DFT results

ordered Ga0.6Al0.4As [P1, #1] by GGA-PBEsol → calculated widest gap near the Fermi level 0.741 eV, calculated gap between filled and empty levels 0.741 eV [expt.: Ga0.6Al0.4As (alloy, F-43m): band gap = 1.92 eV (film, 296 K, band-edge photoluminescence peak energy, composition by AES)]
CeTh2O6 [Immm, #71], neutral O vacancy (V_O) (next to 2 Ce and 2 Th), 36-atom cell by GGA-PBEsol → mean outward shift of the defect site's first shell of neighbours 0.143 Å, largest shift of a host atom 0.201 Å
Sc4O3SeS2 [C2, #5] by HSE06 (remark: doubtful: it includes the strain energy of another functional's geometry) → energy of mixing from Sc4O3S3 and Sc4O3Se3 in the R32 structure 2.266 meV/atom
Sb2SSeI2 [Pmn21, #31], neutral I vacancy (V_I) (site 1 of 2), 24-atom cell, from the pure elements by PBE+D3 (remark: doubtful: it includes the strain energy of another functional's geometry) → defect formation energy 2.03 eV
Cd3Zn2S4Te [I-4m2, #119] by GGA-PBEsol → calculated widest gap near the Fermi level 0.359 eV, calculated gap between filled and empty levels 0.359 eV
CuZrSiAs [P4/nmm, #129], (100)-oriented surface, 3.7 Å film by GGA-PBE → surface energy 1.38 J/m²
ordered Ga2Se1.5Te1.5 [Cm, #8] by PBE+D3(BJ) → density of states within about 0.4 eV of the Fermi level 0.253 states/eV per atom
TiSnSSe3 [Pm] by r2SCAN+D3(BJ) → density of states within about 0.4 eV of the Fermi level 0.249 states/eV per atom
ZnTe, (110)-oriented surface, 6.6 Å film by HSEsol → calculated band gap 2.40 eV [expt.: bulk ZnTe (cubic, F-43m): band gap = 2.25 eV (300 K)]
SrSnP [P4/nmm], (100) surface, 8.6 Å film by SevenNet-l3i5 (machine-learned potential) → surface energy 0.57 J/m²
WSiC2 [R3m, #160], (11-20)-oriented surface, 6.2 Å film by GGA-PBE → electron affinity 4.58 eV
marcasite FeS2, neutral Fe vacancy (V_Fe), 24-atom cell, S-rich by LDA (remark: doubtful: it includes the strain energy of another functional's geometry) → defect formation energy 0.81 eV
Co2Rh [Immm, #71] by MACE-MPA-0 (machine-learned potential) → bulk modulus 208 GPa
Pb4SnSeTe4 [R3m], (11-20) surface, 4.5 Å film by GGA-PBEsol → mean distance to the nearest neighbour 2.936 Å, distance between the film's outermost nuclei 2.577 Å, shortest distance between two atoms 2.722 Å
2H-WS2 [P63/mmc], sheet, 4 layers by optB88-vdW → ionization potential 5.36 eV [expt.: WS2 (R3m): ionisation energy = 5.74 eV (film, 1 layer)]
pyrite-type PdSe2, (010)-oriented surface, 12.5 Å film by GGA-PBE → mean distance to the nearest neighbour 2.480 Å, distance between the film's outermost nuclei 11.07 Å, shortest distance between two atoms 2.409 Å